| Compound | Space group | observed | Theory | Result |
|---|---|---|---|---|
| B2 ZnAu | Pm-3m | C44 66.6 GPa (single crystal, 0 K, resonant ultrasound spectroscopy) | GGA-PBEsol | C44 57.85 GPa; ν_VRH 0.420 |
| L12 YPd3 | Pm-3m | Debye temperature 312 K (polycrystal, calorimetric, low-temperature specific heat) | GGA-PBEsol | C44 79.83 GPa; ν_VRH 0.315; vL (polycrystal) 4.751 km/s; vt (polycrystal) 2.469 km/s; Debye temperature ΘD from the average sound velocity 321.9 K |